DFT results

IrOsYB2 (Fdd2, no. 43) was studied in r2SCAN, where its magnetic moment equals 0.00 μB per atom. Within r2SCAN, K2NiC2O6 (C2/m, no. 12) is found to have a ΔE_f of -1.66 eV/atom. Within r2SCAN+U, Mo3YCa2O8 (R-3m, no. 166) is found to have a magnetic moment of 0.00 μB per atom. ZrWCo4Ga2 (P4/mmm) was studied in r2SCAN, where its mass density equals 10.25 g/cm3, its energy relative to competing phases equals -8 meV atom⁻¹, its E_coh equals 5.05 eV/atom and its electronic DOS g(E_F) equals 0.19 per eV per atom. VSiF6 (Fm-3m, no. 225) was studied in r2SCAN, where its cell volume per atom equals 13.3 Å3/atom. Ta3Ba2NaO10 (I-4m2, no. 119) was studied in r2SCAN, where its cell volume per atom equals 14.9 Å3/atom. Within HSE06, Ir2BaSe4 (P21/m, no. 11) is found to have a calculated minimum direct band gap of 1.99 eV. Within r2SCAN+rVV10, Rb2SiBrF5 (I4mm) is found to have a calculated band gap of 5.45 eV. Within r2SCAN, Be3BN3 (P63/mmc, no. 194) is found to have a ΔE_f of -1.09 eV/atom. spinel Al2MgSe4 was studied in r2SCAN, where its cell volume per atom equals 22.2 Å3/atom. Pd3Gd (Pm-3m, no. 221) was studied in r2SCAN, where its cell volume per atom equals 17.4 Å3/atom. In experiments on it, the volume is 16.98 Å³/atom (diffraction). LaLi3P2 (P-3m1, no. 164) was studied in r2SCAN, where its mass density equals 3.43 g/cm3, its energy relative to competing phases equals -17 meV atom⁻¹ and its E_coh equals 3.73 eV/atom. La9P (P-31m, no. 162) (no spin) was studied in r2SCAN, where its mass density equals 5.82 g/cm3, its E_coh equals 4.12 eV/atom and its electronic DOS g(E_F) equals 1.677 per eV per atom. K3Ag2O4 (C2/m) was studied in r2SCAN, where its mass density equals 3.72 g/cm3, its energy relative to competing phases equals 34 meV atom⁻¹ and its E_coh equals 3.07 eV/atom. Within r2SCAN+rVV10, TaO2Cl2 (P-1) is found to have a mass density of 5.17 g/cm3, an energy relative to competing phases of 19 meV atom⁻¹ and an E_coh of 5.51 eV/atom. orthorhombic GaScSr2O5 was studied in r2SCAN, where its mass density equals 4.82 g/cm3, its energy relative to competing phases equals -29 meV atom⁻¹ and its E_coh equals 5.82 eV/atom. Within r2SCAN, Na2CoP (P4/nmm) is found to have a ΔE_f of -0.35 eV/atom. Within r2SCAN+U, CrO5S (C2/c, no. 15) (remark: the magnetic order is undecided) is found to have a magnetic moment of 0.00 μB per atom. Within r2SCAN+rVV10, Ac2Ba2RaSb2Se3 (R3m, no. 160) is found to have a calculated band gap of 0.47 eV. Within r2SCAN, YRuSi (P4/nmm) is found to have a calculated band gap of 0.00 eV. NaGe2N3 (Cm, no. 8) was studied in r2SCAN, where its calculated band gap equals 2.49 eV. Within r2SCAN, BaZrN2 (P4/nmm) is found to have a mass density of 5.83 g/cm3, an energy relative to competing phases of -136 meV atom⁻¹ and an E_coh of 5.86 eV/atom. Within r2SCAN, VNb2N5 (C2/m, no. 12) is found to have a ΔE_f of -0.86 eV/atom. manganese(II) niobate (P42/mnm, no. 136) was studied in r2SCAN+U, where its cell volume per atom equals 11.8 Å3/atom. In the lab, MnNb2O6 (Pbcn) shows a volume of 11.73 Å³/atom (diffraction).